At the r2SCAN+D4 level, rock-salt burnt lime (remark: without LO-TO splitting) shows a maximum zone-center phonon frequency (no LO-TO splitting) of 287 cm⁻¹. Experiment gives CaO (Fm-3m) a highest zone-centre phonon of 311 cm⁻¹.
According to rigid-ion Morse (force field), magnesium titanium trioxide (space group Cmcm) (fixed MgSiO3 cell) (remark: without LO-TO splitting) has a maximum zone-center phonon frequency (no LO-TO splitting) of 916 cm⁻¹. Experimentally, unstrained MgTiO3 (R-3) has a highest zone-centre phonon of 714 cm⁻¹ (powder, 293 K, Raman spectroscopy).
According to SevenNet-l3i5 (machine-learned potential), SrTa2S5O (space group Cm) (under uniaxial strain of +2% in the [001] direction, other dimensions fixed) has an energy difference ΔE with respect to the unstrained lattice of 1.295 meV/atom and a uniaxial stress (+ tensile, − compressive) of 0.900 GPa.
According to PET-OMAD-S (machine-learned potential), CsAgTe (space group P4/nmm) has a bulk modulus K of 19 GPa.